Computed values

crystal & space group & system & theory & remark & result & measured \\
\hline
NiSrF$_{4}$ & Cmcm & cell parameters taken from SrHgF$_{4}$ & SOGGA & - & maximum site-projected spin moment 1.729 Bohr magnetons & - \\
Cu$_{2}$PdCo$_{2}$ & C2/m & up-up-down magnetic order & DFT-LDA & - & maximum site-projected spin moment 1.525 Bohr magnetons; energy relative to the state initialized with parallel spins 140.3 meV per Co atom & - \\
CeBr$_{3}$ & Cmcm & - & PBEsol+SOC & - & maximum site-projected spin moment 0.917 Bohr magnetons; magnitude of the largest atomic orbital magnetic moment 1.090 Bohr magnetons & - \\
VSnS$_{2}$Se$_{2}$ & P$\bar{3}$m1 & - & HSE & - & maximum site-projected spin moment 1.395 Bohr magnetons & - \\
Cu$_{2}$Yb & Fd$\bar{3}$m & cell parameters taken from YbPt$_{2}$ & r²SCAN & 4f moments left out & maximum site-projected spin moment 0.000 Bohr magnetons & - \\
VF$_{4}$ & P2$_{1}$/c & spin-polarized, FM & HSE06+D3(BJ) & - & maximum site-projected spin moment 1.003 Bohr magnetons & - \\
MnTe & P4$_{2}$/mnm & - & HSE & not the ground state & maximum site-projected spin moment 4.529 Bohr magnetons & MnTe (hexagonal NiAs type, P63/mmc): ordered moment = 4.8 μB (for Mn, neutron diffraction) \\
FeCuC5N6O & I4mm & - & PBEsol+SOC & - & maximum site-projected spin moment 0.633 Bohr magnetons; magnitude of the largest atomic orbital magnetic moment 0.099 Bohr magnetons & - \\
MoLi$_{2}$K$_{2}$O$_{4}$ & C2/m & - & HSE & - & maximum site-projected spin moment 1.268 Bohr magnetons & - \\
BaFeSeO6 & C2 & spins 90° spiral & HSE & - & maximum site-projected spin moment 1.905 Bohr magnetons; energy difference E − E(ferromagnetic start) 8.228 meV per Fe atom & - \\
Cr$_{3}$NaO$_{6}$ & Cc & - & PBE+U & - & maximum site-projected spin moment 2.930 Bohr magnetons & - \\
AuPt$_{6}$Fe & P4/mmm & - & WC & - & maximum site-projected spin moment 3.207 Bohr magnetons & - \\
CdSr2MnO5 & Immm & - & PBEsol+SOC & not the ground state & maximum site-projected spin moment 2.598 Bohr magnetons; magnitude of the largest atomic orbital magnetic moment 0.024 Bohr magnetons & - \\
GaCoF6 & R-3 & at 10 GPa & HSE & - & maximum site-projected spin moment 3.331 Bohr magnetons & - \\
VMgO$_{3}$ & Cmcm & under biaxial strain of +2.4% in the (100) plane, other dimensions fixed & TASK & - & maximum site-projected spin moment 1.140 Bohr magnetons & - \\
VMg$_{2}$O$_{3}$ & Immm & +2% uniaxial deformation along [010] & N12-SX & - & maximum site-projected spin moment 2.528 Bohr magnetons & - \\
RbFeI3 & P63/mmc & spins parallel & HSE & - & maximum site-projected spin moment 3.563 Bohr magnetons & - \\
MoK$_{2}$OCl$_{5}$ & I4mm & -1% uniaxial deformation along [100] & revTPSS & - & maximum site-projected spin moment 0.844 Bohr magnetons & - \\
IrHgF$_{6}$ & R$\bar{3}$ & - & HSE & - & maximum site-projected spin moment 0.632 Bohr magnetons & - \\
Cr$_{2}$CaS$_{4}$ & P2/m & spin-parallel state & GGA-PBEsol & - & maximum site-projected spin moment 2.870 Bohr magnetons & - \\
RbAmO2F2 & R-3m & +2.25% biaxial strain in the (11-20) plane & r²SCAN & doubtful: the cells may be in different spin or electronic states, so their differences needn't come from the stated change & maximum site-projected spin moment 3.487 Bohr magnetons; energy difference ΔE with respect to the unstrained lattice -5.756 meV per atom; average of the two in-plane principal stresses (tension taken as positive) 0.732 GPa & - \\
Mn$_{4}$MgSe$_{2}$Te$_{3}$ & I$\bar{4}$m2 & opposite spins on successive (110) layers & HSE & - & maximum site-projected spin moment 4.462 Bohr magnetons & - \\
MnRb$_{2}$CsO$_{4}$ & I$\bar{4}$2m & external pressure of 1.5 GPa & DFT-LDA & - & maximum site-projected spin moment 1.526 Bohr magnetons & - \\
Pb$_{4}$Mn & Fmmm & biaxial ε$_{∥}$ = +2%, (001) plane & r²SCAN & not the ground state & maximum site-projected spin moment 3.980 Bohr magnetons; energy difference ΔE with respect to the unstrained lattice 6.645 meV per atom; average of the two in-plane principal stresses (tension taken as positive) 1.841 GPa & - \\